Compound	Space group	Case	Functional	Remark	Result	expt.
tetragonal In<sub>4</sub>CuAu	I422	-	PET-OMat-S (machine-learned potential)	-	shear modulus (Hill average) 4.40 GPa; Young's modulus (Hill average) 12.88 GPa; elastic constant C11 75.03 GPa; elastic constant C12 47.80 GPa; elastic constant C13 58.00 GPa; elastic constant C33 79.54 GPa	-
In5Bi	R-3m	-	PET-OMat-S (machine-learned potential)	doubtful: it relaxed to a cell whose proportions differ from the given one's by over 8%	shear modulus (Hill average) 2.51 GPa; Young's modulus (Hill average) 7.34 GPa; elastic constant C11 32.80 GPa; elastic constant C12 26.28 GPa; elastic constant C13 32.06 GPa; elastic constant C33 56.87 GPa	-
cubic ZrO<sub>2</sub>	Fm-3m	-	r2SCAN+rVV10	-	shear modulus (Hill average) 116.8 GPa; Young's modulus (Hill average) 305.0 GPa; elastic constant C11 563.7 GPa; elastic constant C12 111.1 GPa; elastic constant C44 72.48 GPa	Young's modulus 210 GPa (cubic), C11 410 GPa (cubic, single crystal), C12 110 GPa (cubic, single crystal, Y2O3-stabilised, 4-20 wt% Y2O3), C44 60 GPa (cubic, single crystal, Y2O3-stabilised, 4-20 wt% Y2O3); ZrO2 (phase not stated): shear modulus 95 GPa (ceramic, 298 K, dense, CaO-stabilised)
trigonal ordered CdS<sub>0.75</sub>Se<sub>0.25</sub>	P3m1	-	Stillinger-Weber (force field)	-	shear modulus (Hill average) 38.64 GPa; Young's modulus (Hill average) 95.19 GPa; elastic constant C11 112.7 GPa; elastic constant C12 34.52 GPa; elastic constant C13 30.11 GPa; elastic constant C33 117.2 GPa	-
CaHfRu4Ge4	C2/m	-	MACE-MPA-0 (machine-learned potential)	-	shear modulus (Hill average) 38.89 GPa; Young's modulus (Hill average) 105.6 GPa; Poisson's ratio (Hill average) 0.357; longitudinal speed of sound in a polycrystal 4.512 km/s; transverse speed of sound in a polycrystal 2.127 km/s; elastic Debye temperature 273.8 K	-
rutile HfO<sub>2</sub>	P4<sub>2</sub>/mnm	-	PET-OMat-S (machine-learned potential)	-	shear modulus (Hill average) 100.1 GPa; Young's modulus (Hill average) 259.2 GPa; elastic constant C11 260.7 GPa; elastic constant C12 188.6 GPa; elastic constant C13 141.6 GPa; elastic constant C33 464.9 GPa	HfO2 (P21/c): shear modulus 109.2 GPa (powder, sonic resonance at room temperature); HfO2 (monoclinic, P21/c): Young's modulus 240 GPa (298 K)
orthorhombic Sn<sub>8</sub>AuAg	C222	-	SevenNet-0 (machine-learned potential)	doubtful: it relaxed to a cell whose proportions differ from the given one's by over 8%	shear modulus (Hill average) 6.84 GPa; Young's modulus (Hill average) 19.57 GPa; Poisson's ratio (Hill average) 0.430; longitudinal speed of sound in a polycrystal 2.676 km/s; transverse speed of sound in a polycrystal 0.936 km/s; elastic Debye temperature 106.0 K	-
trigonal ordered In<sub>0.75</sub>Al<sub>0.25</sub>N	P3m1	-	GFN1-xTB (tight binding)	-	shear modulus (Hill average) 30.12 GPa; Young's modulus (Hill average) 80.33 GPa; elastic constant C11 123.6 GPa; elastic constant C12 59.26 GPa; elastic constant C13 55.15 GPa; elastic constant C33 137.4 GPa	-
rhombohedral ordered NiGe<sub>0.25</sub>Si<sub>0.75</sub>	R3	-	SevenNet-0 (machine-learned potential)	-	shear modulus (Hill average) 24.00 GPa; Young's modulus (Hill average) 68.82 GPa; elastic constant C11 216.6 GPa; elastic constant C12 156.5 GPa; elastic constant C13 153.1 GPa; elastic constant C33 199.4 GPa	-
InAl2P2As	I-4m2	-	PET-OMat-S (machine-learned potential)	-	shear modulus (Hill average) 38.31 GPa; Young's modulus (Hill average) 97.10 GPa; elastic constant C11 128.9 GPa; elastic constant C12 28.59 GPa; elastic constant C13 52.07 GPa; elastic constant C33 102.3 GPa	-
GeTe	Pnma	-	rev-vdW-DF2	-	shear modulus (Hill average) 25.84 GPa; Young's modulus (Hill average) 59.60 GPa; Poisson's ratio (Hill average) 0.153	GeTe (R3m): shear modulus 20 GPa (resonant ultrasound spectroscopy at room temperature), Young's modulus 50.9 GPa (resonant ultrasound spectroscopy at room temperature), Poisson's ratio 0.27 (resonant ultrasound spectroscopy at room temperature)
Ga5Al3Sb3As5	P3m1	-	PET-OMAD-S (machine-learned potential)	-	shear modulus (Hill average) 31.28 GPa; Young's modulus (Hill average) 79.49 GPa; elastic constant C11 100.4 GPa; elastic constant C12 40.20 GPa; elastic constant C13 29.04 GPa; elastic constant C33 123.3 GPa	-
monoclinic Al<sub>2</sub>Ga<sub>2</sub>N<sub>3</sub>P	Pm	-	PET-MAD-S 1.6 (machine-learned potential)	-	shear modulus (Hill average) 87.29 GPa; Young's modulus (Hill average) 221.6 GPa	-
TaNb3Bi4	Pmm2	-	PET-OMAD-S (machine-learned potential)	-	shear modulus (Hill average) 42.34 GPa; Young's modulus (Hill average) 113.0 GPa; Poisson's ratio (Hill average) 0.335; longitudinal speed of sound in a polycrystal 3.769 km/s; transverse speed of sound in a polycrystal 1.879 km/s; elastic Debye temperature 222.6 K	-
AgNiCu2	R-3m	-	MACE-MPA-0 (machine-learned potential)	-	shear modulus (Hill average) 44.03 GPa; Young's modulus (Hill average) 118.0 GPa; elastic constant C11 200.1 GPa; elastic constant C12 96.81 GPa; elastic constant C13 76.86 GPa; elastic constant C33 207.7 GPa	-
hexagonal-diamond Ge	P6<sub>3</sub>/mmc	-	DFT (PBE)	-	shear modulus (Hill average) 43.72 GPa; Young's modulus (Hill average) 105.3 GPa; elastic constant C11 122.3 GPa; elastic constant C12 31.21 GPa; elastic constant C13 21.40 GPa; elastic constant C33 140.8 GPa	Ge (Fd-3m): shear modulus 54.8 GPa, Young's modulus 141 GPa (orientation average)
LaLuO3	P3m1	-	DFT (PBEsol)	-	shear modulus (Hill average) 30.28 GPa; Young's modulus (Hill average) 84.61 GPa; elastic constant C11 225.1 GPa; elastic constant C12 157.6 GPa; elastic constant C13 90.86 GPa	-
tetragonal ordered Ge<sub>0.2</sub>Si<sub>0.8</sub>C	I-4m2	-	PET-MAD-S 1.6+D3(BJ) (machine-learned potential)	-	shear modulus (Hill average) 173.2 GPa; Young's modulus (Hill average) 405.6 GPa; elastic constant C11 473.7 GPa; elastic constant C12 17.19 GPa; elastic constant C13 128.3 GPa; elastic constant C33 355.0 GPa	-
delafossite GaAgO<sub>2</sub>	R-3m	-	PET-MAD-S 1.6 (machine-learned potential)	-	shear modulus (Hill average) 46.74 GPa; Young's modulus (Hill average) 127.0 GPa; elastic constant C11 247.2 GPa; elastic constant C12 89.77 GPa; elastic constant C13 73.85 GPa; elastic constant C33 407.4 GPa	-
zincblende Si<sub>0.5</sub>Ge<sub>0.5</sub>	-	-	DFT-LDA	-	shear modulus (Hill average) 62.25 GPa; Young's modulus (Hill average) 150.4 GPa; elastic constant C11 148.4 GPa; elastic constant C12 54.49 GPa; elastic constant C44 75.16 GPa	-
hexagonal ZnCdK<sub>2</sub>As<sub>2</sub>	P-6m2	-	PET-MAD-S 1.6 (machine-learned potential)	doubtful: the cell is unstable against strain in DFT	shear modulus (Hill average) 22.23 GPa; Young's modulus (Hill average) 54.71 GPa; elastic constant C11 95.73 GPa; elastic constant C12 33.00 GPa; elastic constant C13 12.23 GPa; elastic constant C33 37.76 GPa	-
tetragonal NiCo<sub>2</sub>Fe<sub>3</sub>	P4/mmm	-	PET-OMat-S (machine-learned potential)	-	shear modulus (Hill average) 51.70 GPa; Young's modulus (Hill average) 140.5 GPa; elastic constant C11 187.8 GPa; elastic constant C12 147.2 GPa; elastic constant C13 159.0 GPa; elastic constant C33 190.8 GPa	-
hexagonal WP	P-6m2	-	PET-OMat-S (machine-learned potential)	-	shear modulus (Hill average) 145.4 GPa; Young's modulus (Hill average) 360.8 GPa; elastic constant C11 362.1 GPa; elastic constant C12 122.0 GPa; elastic constant C13 155.1 GPa; elastic constant C33 542.4 GPa	-
tetragonal Ga<sub>3</sub>P<sub>2</sub>As	I-4m2	-	GFN1-xTB (tight binding)	-	shear modulus (Hill average) 35.32 GPa; Young's modulus (Hill average) 89.76 GPa; elastic constant C11 118.2 GPa; elastic constant C12 28.89 GPa; elastic constant C13 48.54 GPa; elastic constant C33 98.72 GPa	-
cubic PbSb	Fm-3m	keeping the PbBi lattice	PET-OMat-S (machine-learned potential)	-	shear modulus (Hill average) 10.10 GPa; Young's modulus (Hill average) 27.74 GPa; elastic constant C11 71.19 GPa; elastic constant C12 19.47 GPa; elastic constant C44 4.72 GPa; Poisson's ratio (Hill average) 0.374	-
ScN	Fm-3m	on the lattice of NbN	PET-MAD-S 1.6 (machine-learned potential)	-	shear modulus (Hill average) 191.4 GPa; Young's modulus (Hill average) 456.1 GPa; elastic constant C11 519.3 GPa; elastic constant C12 109.9 GPa; elastic constant C44 183.0 GPa; Poisson's ratio (Hill average) 0.192	-
GeC7	P-43m	-	GFN1-xTB (tight binding)	-	shear modulus (Hill average) 280.7 GPa; Young's modulus (Hill average) 676.9 GPa; elastic constant C11 694.5 GPa; elastic constant C12 228.0 GPa; elastic constant C44 317.7 GPa; Poisson's ratio (Hill average) 0.206	-
rhombohedral PbCs<sub>2</sub>Cl<sub>3</sub>I<sub>3</sub>	R3m	-	SevenNet-l3i5+D3(BJ) (machine-learned potential)	-	shear modulus (Hill average) 3.88 GPa; Young's modulus (Hill average) 10.58 GPa; elastic constant C11 19.16 GPa; elastic constant C12 10.95 GPa; elastic constant C13 8.46 GPa; elastic constant C33 20.42 GPa	-
hexagonal PbGe<sub>3</sub>	P-6m2	-	MACE-MPA-0 (machine-learned potential)	-	shear modulus (Hill average) 17.31 GPa; Young's modulus (Hill average) 46.31 GPa; elastic constant C11 79.68 GPa; elastic constant C12 36.82 GPa; elastic constant C13 28.78 GPa; elastic constant C33 79.62 GPa	-
rhombohedral Al<sub>2</sub>Co<sub>5</sub>Pt	R-3m	-	PET-OMat-S (machine-learned potential)	-	shear modulus (Hill average) 39.92 GPa; Young's modulus (Hill average) 111.8 GPa; elastic constant C11 305.4 GPa; elastic constant C12 149.0 GPa; elastic constant C13 105.6 GPa; elastic constant C33 346.5 GPa	-
beta-tin-type InSb	I-4m2	-	PET-OMat-S (machine-learned potential)	-	shear modulus (Hill average) 23.39 GPa; Young's modulus (Hill average) 60.78 GPa; energy relative to the zinc blende structure 98.36 meV/atom	InSb (F-43m): shear modulus 22.1 GPa (isotropic average of measured elastic constants); InSb (zincblende, F-43m): Young's modulus 61.9 GPa (isotropic polycrystal average)
tetragonal PtFe<sub>4</sub>	I4/mmm	-	EAM (force field)	-	shear modulus (Hill average) 86.41 GPa; Young's modulus (Hill average) 228.0 GPa; Poisson's ratio (Hill average) 0.319; longitudinal speed of sound in a polycrystal 5.228 km/s; transverse speed of sound in a polycrystal 2.693 km/s; elastic Debye temperature 395.9 K	-